Computed values

A (010) film of Fe2Co (about 8 Å thick ({110} on the underlying cubic axes)) was studied in PBEsol, where its magnetic moment per atom equals 2.32 Bohr magnetons per atom.
Within PBEsol, Ni3Cu2 (space group I4/mmm) is found to have a magnetic moment per atom of 0.21 Bohr magnetons per atom.
Within PBEsol, a film, in (11-20) orientation, of VSe (ca. 7 Å thick) (remark: not the ground state) is found to have a magnetic moment per atom of 1.03 Bohr magnetons per atom.
Within LDA, rhombohedral MnGa2S4 (space group R3m) is found to have a magnetic moment per atom of 0.63 Bohr magnetons per atom.
SrRuO3 (space group Pnma) was studied in HSE03, where its magnetic moment per atom equals 0.40 Bohr magnetons per atom. In the lab, it shows a saturation moment per atom of 0.28 μB (orthorhombic distorted perovskite (GdFeO3 type), high-field magnetization).
Within LDA, the (0001) surface of hcp Ni (space group P63/mmc) (8.2 Å film) is found to have a magnetic moment per atom of 0.62 Bohr magnetons per atom.
Within PBE, the (110) surface of PtPdCo2 (space group Pmmm) (6.5 Å film) is found to have a magnetic moment per atom of 1.20 Bohr magnetons per atom.
L12 Fe3Pt (space group Pm-3m) was studied in revPBE, where its magnetic moment per atom equals 2.14 Bohr magnetons per atom. Measurements on it find a saturation moment per atom of 2.2 μB (Cu3Au (L1_2) type, ordered, extrapolated to 0 K, magnetization).
Within r2SCAN, rhombohedral BiFeO3 (space group R3c) (remark: not the ground state) is found to have a magnetic moment per atom of 1.00 Bohr magnetons per atom. In experiments on BiFeO3 (perovskite), the saturation moment per atom is 0.01 μB (in a saturating field, 5 K, weak ferromagnetism of canted antiferromagnet, epitaxial film, SQUID magnetometry).
Within PBEsol, a NiAs-type CrTe(11-20) slab (8.2 Å thick) is found to have a magnetic moment per atom of 2.00 Bohr magnetons per atom.
Within PBE, monoclinic LuFeGaO4 (space group Cm) is found to have a magnetic moment per atom of 0.57 Bohr magnetons per atom.
A film, in (100) orientation, of Fe4Ni (~12 Å thick ({211} of the parent cubic lattice), outermost Fe replaced by Ru) was studied in PBEsol, where its magnetic moment per atom equals 1.58 Bohr magnetons per atom.
an ilmenite-type MnNiO3(0001) slab (4.6 Å thick) was studied in PBEsol (remark: not the ground state; doubtful), where its magnetic moment per atom equals 1.00 Bohr magnetons per atom.
a monoclinic Co5Pt(0 0 1) slab (space group P2/m) (6.1 Å thick) was studied in PBEsol, where its magnetic moment per atom equals 1.56 Bohr magnetons per atom.
A (110) film of PtFe (about 8 Å thick, with Ru for the outermost Fe) was studied in WC, where its magnetic moment per atom equals 0.87 Bohr magnetons per atom.
Within rVV10, a sheet of MnFeCl4 (space group C2/m) (2 layers) is found to have a magnetic moment per atom of 1.50 Bohr magnetons per atom.
a cubic EuF2(1 1 1) slab (space group Fm-3m) (13.3 Å thick) was studied in PBEsol, where its magnetic moment per atom equals 2.33 Bohr magnetons per atom.
a L10 NiFe(1 0 1) slab (space group P4/mmm) (8.1 Å thick) was studied in RPBE, where its magnetic moment per atom equals 1.69 Bohr magnetons per atom.
Within LDA, a rhombohedral CuCrS2(11-20) slab (space group R3m) (3.5 Å thick) is found to have a magnetic moment per atom of 0.75 Bohr magnetons per atom.
a full-Heusler CrCo2Al(1 1 0) slab (6.0 Å thick) was studied in PBEsol (remark: doubtful), where its magnetic moment per atom equals 0.28 Bohr magnetons per atom.
a tetragonal CoPtNi(1 1 0) slab (space group I4mm) (3.7 Å thick) was studied in PBEsol, where its magnetic moment per atom equals 1.06 Bohr magnetons per atom.
Within optB88-vdW, a film, in (0001) orientation, of Fe (approximately 10 Å thick, with Ru on the outermost Fe sites) is found to have a magnetic moment per atom of 0.11 Bohr magnetons per atom.
Co2AlFe (space group P4/mmm) was studied in PW91, where its magnetic moment per atom equals 1.22 Bohr magnetons per atom. In experiments on Co2AlFe (Heusler, Fm-3m), the saturation moment per atom is 1.24 μB.
Within PBE, a hexagonal Mn3Sn(0001) slab (space group P63/mmc) (8.6 Å thick) is found to have a magnetic moment per atom of 1.72 Bohr magnetons per atom.
an orthorhombic Fe2CoCu(1 1 0) slab (space group Pmmm) (6.2 Å thick) was studied in PBEsol, where its magnetic moment per atom equals 1.79 Bohr magnetons per atom.
The (0001) surface of MnZn3 (space group P63/mmc) (8.7 Å film) was studied in PBE, where its magnetic moment per atom equals 0.90 Bohr magnetons per atom.
Within PBEsol, cubic NiPdAl4O8 (space group F-43m) is found to have a magnetic moment per atom of 0.01 Bohr magnetons per atom.
Within PW91, hexagonal Tl2VCS (space group P-6m2) (remark: doubtful) is found to have a magnetic moment per atom of 0.17 Bohr magnetons per atom.
Within PBEsol, the (010) surface of MnCoP (space group Pnma) (3.4 Å film) is found to have a magnetic moment per atom of 1.10 Bohr magnetons per atom.
The (010) surface of TiNbO4 (space group Pnc2) (7.0 Å film) was studied in r2SCAN, where its magnetic moment per atom equals 0.16 Bohr magnetons per atom.
Within LDA (VWN), orthorhombic CrOCl (space group Pmmn) is found to have a magnetic moment per atom of 1.00 Bohr magnetons per atom.
The (11-20) surface of Mn2SSe (space group P3m1) (6.0 Å film) was studied in vdW-DF2 (remark: not the ground state), where its magnetic moment per atom equals 2.16 Bohr magnetons per atom.